We ran DFT (PBEsol) on MoSi in P2_13 (on the lattice of VSi) and found that its electronic DOS in a window of about ±0.2 eV centered on the Fermi energy is 0.607 states/eV per atom. We ran DFT (PBEsol) on ThCr2Si2-type GdIr2Si2 and found that its volume is 16 Å^3/atom. We ran AM05 on hcp titanium and found that its volume is 17 Å^3/atom. Experiment gives it a volume of 17.64 Å³/atom (diffraction). When CsCl-type RhMn is calculated with DFT (r2SCAN), the volume is 14 Å^3/atom. When RhMn (Pm-3m) is measured, the volume is 14.20 Å³/atom (diffraction). We ran PET-OMat-S (machine-learned potential) on MgZn2WAs4 in I-42m and found that its volume is 25 Å^3/atom. When Sc4InAl in Amm2 is calculated with optB86b-vdW, the electronic DOS in a window of about ±0.4 eV centered on the Fermi energy is 1.179 states/eV per atom. When Mg2Zn2SnSiO8 in C2/m is calculated with hybrid DFT (HSE06), the CBM effective mass is 0.32 mₑ. We ran DFT (PBEsol) on CdB2TiO6 in R-3 and found that its Debye temperature (elastic) is 583.9 K. We ran DFT (PBEsol) on La2Zn3InAl4 in Amm2 (remark: without LO-TO splitting) and found that its highest phonon wavenumber at q = 0 (without LO–TO splitting) is 293 cm^-1. We ran r²SCANh on LiFeO2 in P2/c and found that its volume is 9 Å^3/atom. When Pt4GeSi in P4/mmm is calculated with DFT (PBEsol) (remark: without LO-TO splitting), the highest phonon wavenumber at q = 0 (without LO–TO splitting) is 389 cm^-1. When Ba2STe in R-3m is calculated with DFT (PBEsol), the C33 is 57.37 GPa, the C44 is 30.44 GPa, the Hill-averaged Poisson ratio is 0.265, the polycrystalline longitudinal elastic wave velocity v_l is 3.670 km s⁻¹, the transverse sound velocity v_t of the polycrystalline aggregate is 2.075 km s⁻¹ and the Debye temperature (elastic) is 207.2 K. When GaAl2BAs4 in P3m1 is calculated with r²SCAN-L, the ΔE_f is -0.3 eV atom⁻¹. We ran SOGGA11 on MgLaScZrO in Pmmm and found that its electronic DOS in a window of about ±0.4 eV centered on the Fermi energy is 0.775 states/eV per atom. We ran AM05 on SnPbSi in Imm2 (remark: doubtful: it includes the strain energy of another functional's geometry) and found that its ΔE_f is 0.3 eV atom⁻¹. We ran HISS on thortveitite-type dimagnesium diphosphate and found that its calculated energy gap is 8.7 eV. We ran hybrid DFT (HSE06) on CaFeOS in P21 (+2.4% biaxial strain in the (100) plane) and found that its maximum distance from Ca to its first-shell neighbors is 2.326 Å. When Sn2NbTe6 in C2/m is calculated with rVV10, the crystallographic density D_x is 6.314 g/cm^3, the mean NN distance is 2.917 Å, the unit-cell edge length a is 14.78 Å, the b-axis lattice constant is 4.019 Å, the unit-cell parameter c is 9.778 Å and the β (conventional cell) is 97.14 °. We ran PBEsol+D3(BJ) on ZnIn3AsTe4 in P1 and found that its calculated energy gap is 0.7 eV. When In2Al4P5Sb in P3m1 is calculated with DFT (r2SCAN), the CBM effective mass is 0.37 mₑ. When hexagonal lanthanum(III) oxide in P-3m1 is calculated with DFT (r2SCAN), the C33 is 134.4 GPa, the C44 is 64.08 GPa, the Hill-averaged Poisson ratio is 0.346, the polycrystalline longitudinal elastic wave velocity v_l is 5.197 km s⁻¹, the transverse sound velocity v_t of the polycrystalline aggregate is 2.522 km s⁻¹ and the Debye temperature (elastic) is 332.2 K. When it is measured, the Debye temperature is 433 K. When MoCuNi2 in I-4m2 is calculated with BEEF-vdW, the ΔE_f is 0.1 eV atom⁻¹. When Mg2Zn3STe4 in R3m is calculated with DFT (r2SCAN), the unit-cell edge length a is 4.310 Å, the unit-cell parameter c is 52.83 Å, the crystallographic density D_x is 4.615 g/cm^3, the mean NN distance is 2.597 Å, the distance from sulfur to the closest atom in its first coordination shell is 2.450 Å and the maximum distance from S to its first-shell neighbors is 2.569 Å. When Ru5Si in Cmmm is calculated with hybrid DFT (HSE06), the calculated energy gap is 0.0 eV. We ran DFT (PBEsol) on Mg2Zn3SSe4 in R3m (remark: without LO-TO splitting) and found that its highest phonon wavenumber at q = 0 (without LO–TO splitting) is 333 cm^-1. When Zn2AuCu in P4/mmm is calculated with DFT (PBEsol), the basal-plane ρλ is 8.225 10⁻¹⁶ Ω m² and the ρ × λ parallel to the c axis is 8.493 10⁻¹⁶ Ω m². We ran PET-OMAD-S (machine-learned potential) on LiRhSe2 in R-3m and found that its volume is 18 Å^3/atom. We ran DFT (LDA) on Te (tellurium) in P3_221 (remark: without LO-TO splitting) and found that its highest phonon wavenumber at q = 0 (without LO–TO splitting) is 168 cm^-1. As measured, Te (phase not stated) has a highest zone-centre phonon of 142 cm⁻¹ (single crystal, 300 K, transverse mode, E perpendicular to c, infrared reflectivity oscillator fit). We ran DFT (PBEsol) on RbMgH2F in P4/mmm and found that its ε(0) is 9. When Ba2Ag2AsSb in P-6m2 is calculated with B3LYP, the volume is 32 Å^3/atom. When Ti2Ru3Ni in R-3m is calculated with DFT (r2SCAN), the electronic DOS in a window of about ±0.2 eV centered on the Fermi energy is 1.147 states/eV per atom, the isotropically averaged Drude plasma energy is 3.354 eV, the in-plane Drude plasma frequency is 3.470 eV, the intraband plasma frequency ω_p (E ∥ c) is 3.108 eV, the orientation-averaged ρλ product is 9.882 10⁻¹⁶ Ω m² and the basal-plane ρλ is 9.441 10⁻¹⁶ Ω m². We ran PET-OMAD-S (machine-learned potential) on HfSeTe in F-43m and found that its compression modulus is 36 GPa.